{"formula": "rhombohedral KNbO3", "sg": "R3m", "xc": "r²SCAN", "formation energy from the elements [eV per atom]": -2.83, "expt.": "KNbO3 (orthorhombic perovskite, Amm2): formation enthalpy = -1336 kJ/mol (powder, 298 K, oxide melt solution calorimetry with thermochemical cycle)"}
{"formula": "Ba2Au", "sg": "Fm-3m", "xc": "SevenNet-0 (machine-learned potential)", "formation energy from the elements [eV per atom]": -0.56}
{"formula": "Sc3Bi2", "sg": "R-3m, #166", "xc": "LDA", "formation energy from the elements [eV per atom]": -0.52}
{"formula": "MgLuAlO4", "sg": "Imma, #74", "xc": "optB88-vdW", "remark": "doubtful: it includes the strain energy of another functional's geometry", "formation energy from the elements [eV per atom]": -3.30}
{"formula": "Ga2STe2", "sg": "Cc", "xc": "WC", "remark": "doubtful: it includes the strain energy of another functional's geometry", "formation energy from the elements [eV per atom]": -0.38}
{"formula": "Ni6BSi2", "sg": "P-62m, #189", "xc": "r²SCAN", "formation energy from the elements [eV per atom]": -0.47}
{"formula": "Ru2Ni4AlGe5", "sg": "I4/mmm, #139", "xc": "SOGGA", "formation energy from the elements [eV per atom]": -0.32}
{"formula": "CaCo3ZnAl", "sg": "P2/m, #10", "xc": "GGA-PBEsol", "formation energy from the elements [eV per atom]": -0.13}
{"formula": "CoNi3V2Si6", "sg": "Fmm2, #42", "xc": "GGA-PBEsol", "formation energy from the elements [eV per atom]": -0.46}
{"formula": "Ti2ZrAl6", "sg": "P6/mmm, #191", "xc": "MS0", "formation energy from the elements [eV per atom]": -0.35}
{"formula": "LaIr", "sg": "R-3m, #166", "xc": "r²SCAN", "formation energy from the elements [eV per atom]": -0.62}
{"formula": "Pb2MgN6C6O6", "sg": "R-3", "xc": "GGA-PBEsol", "remark": "doubtful: the cell isn't fully relaxed", "formation energy from the elements [eV per atom]": -0.87}